Computed values

HSE06 run on Fe5 Ge5 Li3 Ta3 W2 (C2, #5) finished: calculated Eg = 1.13 eV
r2SCAN run on HBO2 (P1) finished: volume per atom = 7.0 Å³/atom [observed: HBO2 (P21/c): volume = 8.79 Å³/atom (183 K, diffraction)]
r2SCAN run on Te2 Y1 (P4/nmm, #129) finished: net spin moment = 0.00 μB per atom
HSE06 run on Be1 Hg1 Te2 (I-42d, #122) finished: calculated Eg = 1.83 eV
r2SCAN run on O6 Sb1 Sc1 Sn1 (Cmmm, #65) finished: mean linear thermal expansion coefficient at room temperature within the full quasi-harmonic approximation (r2SCAN) = 3.9 ppm/K, fraction of the positive contribution to thermal expansion canceled by modes with negative Grüneisen parameters at room temperature (r2SCAN) = 11 %, r2SCAN lattice thermal conductivity to linear CTE ratio κL/α at room temperature = 6.81 MW/m
r2SCAN run on S3 Sb1 Y1 (Pnma, #62) finished: ΔHf = -1.30 eV/atom
r2SCAN run on Ba2ZnAs2 (Ibam), (110) surface finished: surface energy γ = 0.50 J/m^2
strained cells' levels (r2SCAN, without spin-orbit coupling) run on As1 Te2 (P2_1/c, #14), temperature: 900, bands: hse06, carriers: electrons, doping: 19 finished: deformation potential constant E1 for electrons = 1.9 eV
r2SCAN+U run on O12 Tl5 V3 (Ia-3d, #230) finished: four-phonon contribution to the total scattering rate of heat-carrying phonons at room temperature (BTE, r2SCAN+U) = 11.0 %
r2SCAN run on Ba1 K2 O1 (P4/nmm, #129) finished: volume per atom = 49.1 Å³/atom
AMSET (on HSE06's bands) run on Al3 Bi1 In2 Sb4 (R3m, #160), wavelength: 980, thickness: 1000, diameter: 20, bias: 1, gap: HSE06, bands: hse06 finished: photodiode electron mobility μn = 3060.4 cm²/Vs, hole drift mobility in the photodiode = 1149.9 cm²/Vs
r2SCAN+U run on Li6CuB4O10 (P-1) finished: K0 = 68 GPa
r2SCAN+rVV10 run on Be1 Si1 Te2 (R3m, #160) finished: net spin moment = 0.00 μB per atom
r2SCAN run on C3 Ta4 (C2/m, #12) finished: volume per atom = 12.3 Å³/atom
r2SCAN run on LaNiO2 (P4/mmm) finished: T_vis (daylight, 10 nm thick film) = 66 %, LSPR quality factor −ε′/ε″ (λ = 633 nm) = 0.00, reflectance (633 nm) = 23 %, difference in %R between polarizations (λ = 633 nm) = 2 points, a* − b* = 10
the Bethe-Salpeter equation (on r2SCAN's bands, from HSE06's gap) run on CdGa2SiN4 (R-3), gap: HSE06 finished: energy of the lowest optically active exciton (with Eg from HSE06) = 2.90 eV
r2SCAN run on Al4 O21 Re2 W3 (10-1) (Pc, #7) finished: surface energy γ = 0.95 J/m^2
PBEsol run on As1 K1 Li1 Na1 (R3m, #160) finished: K0 = 14 GPa
r2SCAN run on C1 O1 Ti2 (R-3m, #166), spin-orbit: if heavy finished: line resistivity at 8 nm linewidth and 300 K (square cross-section, r2SCAN with any spin-orbit coupling correction) = 19.2 uOhm cm
r2SCAN run on As4 Mg1 (P2_1/c, #14) finished: G-modulus = 31 GPa, Young's modulus of elasticity = 77 GPa
r2SCAN+U run on Ba2 Cu1 O3 (C2/m, #12) finished: K0 = 81 GPa
r2SCAN+rVV10 run on Ca1 Sn1 Te2 (31-1) (C2/m, #12) finished: IP = 4.48 eV
r2SCAN run on Mg2 O3 V1 (P-3m1, #164) finished: G-modulus = 126 GPa, Young's modulus of elasticity = 304 GPa
HSE06 run on Cr1 Fe2 N5 W2 (R3m, #160) finished: calculated minimum direct band gap = 1.23 eV